{"compound": "ordered CsYHgSe0.5S2.5", "space_group": "#38", "method": "vdW-DF-cx", "formation energy [eV per atom]": -1.59}
{"compound": "Al3N2P", "space_group": "#156", "method": "PBE", "formation energy [eV per atom]": -0.86}
{"compound": "ordered Sn0.25Si0.75C", "space_group": "#8", "method": "LDA", "remark": "doubtful: it includes the strain energy of another functional's geometry", "formation energy [eV per atom]": 0.71}
{"compound": "Lu8Te", "space_group": "#189", "method": "SevenNet-0 (machine-learned potential)", "formation energy [eV per atom]": -0.26}
{"compound": "ordered Si0.5Ge0.5O2", "space_group": "#20", "method": "PBE", "remark": "doubtful: it includes the strain energy of another functional's geometry", "formation energy [eV per atom]": -2.19}
{"compound": "Co2Ni2Cu", "space_group": "#71", "method": "PBEsol", "formation energy [eV per atom]": 0.04}
{"compound": "Hf2NbTa2C5", "space_group": "#44", "method": "PBE", "remark": "doubtful: it includes the strain energy of another functional's geometry", "formation energy [eV per atom]": -0.81}
{"compound": "TiSn2Se6", "space_group": "#12", "method": "PBE+D3(BJ)", "formation energy [eV per atom]": -0.56}
{"compound": "ordered Na0.5Li0.5Ta0.5Nb0.5S3", "space_group": "#146", "method": "PBE", "formation energy [eV per atom]": -0.94}
{"compound": "Sn6Ge8Si5C", "space_group": "#6", "method": "PBEsol", "formation energy [eV per atom]": 0.20}
{"compound": "Tl2ZnICl3", "space_group": "#4", "method": "PBE", "formation energy [eV per atom]": -1.04}
{"compound": "HfTiSi4", "space_group": "Amm2", "method": "vdW-DF-C09", "remark": "doubtful: it includes the strain energy of another functional's geometry", "formation energy [eV per atom]": -0.64}
{"compound": "Pd4Al3Ge", "space_group": "#146", "method": "MACE-MPA-0 (machine-learned potential)", "formation energy [eV per atom]": -0.79}
{"compound": "HfWN2", "space_group": "P-6", "method": "PET-OMat-S (machine-learned potential)", "formation energy [eV per atom]": -1.10}
{"compound": "Ca2HfZrS6", "space_group": "R3", "method": "PET-MAD-S 1.6+D3(BJ) (machine-learned potential)", "formation energy [eV per atom]": -2.09}
{"compound": "PdNiGe2", "space_group": "#26", "method": "PBEsol", "formation energy [eV per atom]": -0.43}
{"compound": "NaGaSe2", "space_group": "I4/mcm", "method": "MS2", "remark": "doubtful: it includes the strain energy of another functional's geometry", "formation energy [eV per atom]": -0.89}
{"compound": "HfSnGe2Si2N8", "space_group": "P1", "method": "PBEsol", "remark": "doubtful", "formation energy [eV per atom]": -0.57}
{"compound": "IrNiGaBi", "space_group": "Pmn21", "method": "WC", "remark": "doubtful: it includes the strain energy of another functional's geometry", "formation energy [eV per atom]": -0.08}
{"compound": "NaCl-type LaSb", "method": "PBEsol", "formation energy [eV per atom]": -1.25, "measured": "formation enthalpy = -261.1 kJ/mol (300 K, direct-reaction isoperibol calorimetry)"}
{"compound": "MgCdAlGa3O8", "space_group": "R3m", "method": "MACE-MPA-0+D3(BJ) (machine-learned potential)", "formation energy [eV per atom]": -2.30}
{"compound": "TaW2", "space_group": "#69", "method": "MACE-MPA-0 (machine-learned potential)", "formation energy [eV per atom]": -0.06}
{"compound": "monoclinic GaAlO3", "space_group": "#12", "method": "MACE-MPA-0 (machine-learned potential)", "formation energy [eV per atom]": -2.57}
{"compound": "InGaNAs", "space_group": "#156", "method": "PBEsol", "formation energy [eV per atom]": -0.11}
{"compound": "cubic CoGe", "method": "MACE-MPA-0 (machine-learned potential)", "formation energy [eV per atom]": -0.21}
{"compound": "ordered PbTe0.25Se0.75", "system": "sheet", "method": "r²SCAN", "remark": "doubtful: it includes the strain energy of another functional's geometry", "formation energy [eV per atom]": -0.50}
{"compound": "TiAlGa2O6", "space_group": "R3", "method": "RPBE", "remark": "doubtful: it includes the strain energy of another functional's geometry", "formation energy [eV per atom]": -2.07}
{"compound": "alpha-Bi2O3", "space_group": "P21/c", "method": "r²SCAN", "formation energy [eV per atom]": -1.32, "measured": "formation enthalpy = -574 kJ/mol (monoclinic, 298 K)"}
{"compound": "HgZnSeSO8", "space_group": "#6", "method": "PW91", "formation energy [eV per atom]": -0.98}
{"compound": "ordered In0.5Al0.5Sb0.5P0.5", "space_group": "#8", "method": "PET-OMat-S+D3(BJ) (machine-learned potential)", "formation energy [eV per atom]": -0.18}
{"compound": "EuAl4", "space_group": "#139", "method": "r²SCAN", "remark": "doubtful: it includes the strain energy of another functional's geometry", "formation energy [eV per atom]": -0.33}
{"compound": "ordered BiSbS0.5Te1.5Se", "space_group": "#6", "method": "PET-OMAD-S+D3(BJ) (machine-learned potential)", "formation energy [eV per atom]": -0.25}